Computed values

Task: estimate the PBEsol result for InSb (indium antimonide).
Answer: bulk modulus 41 GPa
Experiment gives InSb (F-43m) a bulk modulus of 48.3 GPa (zincblende).

Q: What does PBE give for rhombohedral PbGeO3 (lead metagermanate) (space group R32)?
A: The bulk modulus is 127 GPa.
Experiment gives PbGeO3 (Pm-3m) a bulk modulus of 196 GPa (powder, Birch-Murnaghan fit to diamond-anvil-cell P-V data).

Task: estimate the PBE result for orthorhombic Ga3As2Sb (space group Imm2) (at the lattice parameters of In3As2Sb).
Answer: bulk modulus 16 GPa

Q: What does r2SCAN give for half-Heusler TiNiGe (space group F-43m)?
A: The bulk modulus is 162 GPa.

Q: What does PET-OMAD-S (machine-learned potential) give for rhombohedral ordered HgSe0.25Te0.75 (space group R-3m)?
A: The bulk modulus is 59 GPa.

Q: What does LDA give for WZ aluminum arsenide (at the lattice parameters of GaAs)?
A: The bulk modulus is 76 GPa.
In the lab, unstrained AlAs (zincblende, F-43m) shows a bulk modulus of 77 GPa.

Q: What does PET-OMat-S (machine-learned potential) give for monoclinic CrMnB8 (space group P2/m)?
A: The bulk modulus is 261 GPa.

Q: What does PBE give for orthorhombic ordered TaSi0.5Ge0.5 (space group Pmm2)?
A: The bulk modulus is 173 GPa.

Task: estimate the PET-MAD-S 1.6 (machine-learned potential) result for cubic NaCsGeH6 (space group F-43m).
Answer: bulk modulus 20 GPa

Task: estimate the SevenNet-0 (machine-learned potential) result for rock-salt PbSe (space group Fm-3m).
Answer: bulk modulus 41 GPa
As measured, it has a bulk modulus of 54.1 GPa.

Task: estimate the MACE-MPA-0+D3(BJ) (machine-learned potential) result for tetragonal SnMgS2 (space group I4mm).
Answer: bulk modulus 59 GPa

Task: estimate the PET-OMat-S (machine-learned potential) result for tetragonal Cr2Mn2C (space group P4/mmm).
Answer: bulk modulus 186 GPa

Q: What does MACE-MPA-0+D3(BJ) (machine-learned potential) give for trigonal Cu2InScO4 (space group P-31m)?
A: The bulk modulus is 132 GPa.

Task: estimate the rigid-ion Morse (force field) result for monoclinic LiCo2AlO4 (space group C2/m).
Answer: bulk modulus 186 GPa

Task: estimate the r2SCAN result for InGa2SbAs2 (space group P3m1).
Answer: bulk modulus 59 GPa

Task: estimate the LDA result for rock-salt indium arsenide (space group Fm-3m).
Answer: bulk modulus 76 GPa
When it is measured, the bulk modulus is 40.6 GPa (6-coordinate, high-pressure phase).